AlZr3C2 MAX phase (space group P6_3/mmc, hexagonal), Hf incorporated on the Zr sublattice (3-fold site), 1 in 24 by GGA-PBEsol → substitutional energy -0.05 eV
YHfIr2 (space group P4/mmm), (110) surface, 9.1 Å film by WC → electronic density of states near the Fermi level (within about 0.2 eV) 0.618 states/eV per atom
Ta2Mo2CN (space group P-3m1) by HSE06 hybrid DFT (remark: doubtful: it includes the strain energy of another functional's geometry) → heat of formation -0.40 eV/atom
spinel Mg2GeO4, P incorporated on the Ge sublattice, 1 in 8 by HSE06 hybrid DFT (remark: doubtful) → net spin magnetisation per cell 0.000 μ_B, largest single-site spin moment (m_max) 0.000 μ_B
Rh2PrSi2 (space group I4/mmm, tetragonal) by PBEsol+U+SOC → electronic density of states near the Fermi level (within about 0.2 eV) 0.473 states/eV per atom, largest single-site spin moment (m_max) 1.879 μ_B, maximum absolute m_orb over all atomic sites 1.390 μ_B; vs measured: ordered moment = 2.99 μB (polycrystal, for Pr, neutron diffraction)
orthorhombic CuSrO2, Rb incorporated on the Sr sublattice, 1 in 8 by HSE06 hybrid DFT → substitutional energy 3.46 eV
Ho2CN2O2 (space group P-3m1, trigonal) by HSE06 hybrid DFT → largest single-site spin moment (m_max) 3.946 μ_B
fergusonite TaYO4 (space group C2/c, monoclinic), Bi incorporated on the Ta sublattice, 1 in 4 by HSE06 hybrid DFT → lattice parameter a 7.052 Å, b 11.00 Å, c 5.097 Å, mean distance between the dopant and its 4 nearest neighbours 2.009 Å, change in cell volume per atom 1.812 %
Pd2NiPtLa4 (space group Pmm2, orthorhombic) by HSE06 hybrid DFT → electronic density of states near the Fermi level (within about 0.4 eV) 0.615 states/eV per atom, GH 20.14 GPa, isotropic Young's modulus in the Voigt–Reuss–Hill (VRH) scheme 55.02 GPa, frequency of the highest optical mode at Γ in the computed cell 127.8 cm⁻¹, isotropic Poisson ratio (VRH) 0.366, longitudinal sound velocity vl (polycrystalline) 3.355 km/s
IrSc2O6 (space group P4_2/mnm, tetragonal) by HSE06 hybrid DFT → calculated bandgap energy 0.00 eV
MgMn2SnO6 (space group R3), neutral Sn-on-Mn antisite (site 1 of 2), 40-atom cell, from the pure elements by GGA-PBEsol → defect formation energy 0.65 eV
Y5SiSe5 (space group P-1, triclinic), neutral Se self-interstitial, 33-atom cell, from the pure elements by HSE06 hybrid DFT (remark: doubtful: it includes the strain energy of another functional's geometry) → defect formation energy 0.61 eV
ZnPt2CaSi (space group P4/nmm, tetragonal), neutral Ca vacancy, 30-atom cell, from the pure elements by GGA-PBEsol → defect formation energy 3.44 eV
Ni6VSi (space group P4/mmm, tetragonal), neutral vanadium vacancy, 32-atom cell, from the pure elements by r²SCAN+rVV10 (remark: doubtful: it includes the strain energy of another functional's geometry) → defect formation energy 2.03 eV
TaLi3O4 (space group I-43m, cubic), neutral Li vacancy, 32-atom cell by DFT-LDA → net spin magnetisation per cell 0.932 μ_B, largest single-site spin moment (m_max) 0.103 μ_B
IrSF (space group P3m1, trigonal) by r²SCAN+D3(BJ) (remark: doubtful) → conduction-band effective mass 1.28 m0
AlAgZr (space group P31m, trigonal), neutral Ag vacancy (next to 6 Al and 3 Zr), 27-atom cell by r²SCAN+SOC → electronic density of states near the Fermi level (within about 0.4 eV) 0.534 states/eV per atom
MoW5 (space group P4/mmm, tetragonal), (110)-oriented surface, 6.7 Å film by r2SCAN meta-GGA (remark: doubtful) → electronic density of states near the Fermi level (within about 0.2 eV) 0.884 states/eV per atom
Ir4FeRu (space group Pmmm, orthorhombic), (110)-oriented surface, 4.4 Å film by r2SCAN meta-GGA → electron work function 5.32 eV
InAl3AsSb3 (space group Cm), (010) surface, 8.7 Å film by DFT-LDA → calculated direct band gap 1.219 eV
InAgMg2Te4 (space group I-42m, tetragonal), Sc incorporated on the In sublattice, 1 in 5 by DD-PBE0 → calculated largest energy gap near the Fermi level 2.249 eV, calculated energy separation between the highest filled and lowest empty states 2.249 eV
Co8WNb2Ta (space group P3m1, trigonal), Hf incorporated on the Nb sublattice (next to 12 Co, 1 Nb and 3 W), 1 in 6 by HSE06 hybrid DFT (remark: doubtful: it includes the strain energy of another functional's geometry) → substitutional energy -0.44 eV
Al8AgY2 (space group Cmmm, orthorhombic), Zn incorporated on the Al sublattice (site 2 of 3), 1 in 24 by GGA-PBEsol → electronic density of states near the Fermi level (within about 0.4 eV) 0.330 states/eV per atom
Ga5Sc4Ca (space group P4/mmm, tetragonal), (110)-oriented surface, 9.5 Å film by HSE06 hybrid DFT → calculated bandgap energy 0.00 eV
Sr2P2O7 (space group C2/m, monoclinic), (110)-oriented surface, 17.0 Å film by GGA-PBEsol → electron affinity χ 1.16 eV
Pd5Ir (space group P-6m2, hexagonal) by GGA-PBEsol → minimum optical phonon frequency ω_min at the Γ point (imaginary modes negative) 35.78 cm⁻¹
TiNb (space group P4/mmm) by GGA-PBEsol → heat of formation 0.08 eV/atom
stannite Cu2CdSnS4 (space group I-42m), Ga substituting for Sn, 1 in 4 by HSE06 hybrid DFT → calculated largest energy gap near the Fermi level 1.247 eV, calculated energy separation between the highest filled and lowest empty states 0.000 eV; vs measured: undoped Cu2CdSnS4 (tetragonal, I-42m): band gap = 1.38 eV
CuAg7 (space group Cmmm, orthorhombic), (100)-oriented surface, 19.4 Å film by r2SCAN meta-GGA → average nearest-neighbor distance ⟨dNN⟩ 2.752 Å, distance between the top and bottom atomic planes of the slab 19.02 Å, minimum interatomic distance 2.662 Å
YLiB4H16 (space group P-42m, tetragonal), neutral H vacancy (site 2 of 3), 44-atom cell by RS-DDH → calculated energy separation between the highest filled and lowest empty states 3.931 eV, net spin magnetisation per cell 1 μ_B, largest single-site spin moment (m_max) 0.306 μ_B
ordered In0.75Ga0.25Te0.5Se0.5 (space group P3m1, trigonal), Bi incorporated on the Se sublattice (site 4 of 4), 1 in 12 by revPBE0 (remark: doubtful: the k-mesh, or the interpolation on it, may be too coarse) → calculated largest energy gap near the Fermi level 0.289 eV, calculated energy separation between the highest filled and lowest empty states 0.289 eV, net spin magnetisation per cell 1 μ_B, largest single-site spin moment (m_max) 0.211 μ_B
B2 RuTi, As incorporated on the Ti sublattice, 1 in 16 by r2SCAN meta-GGA → electronic density of states near the Fermi level (within about 0.4 eV) 0.253 states/eV per atom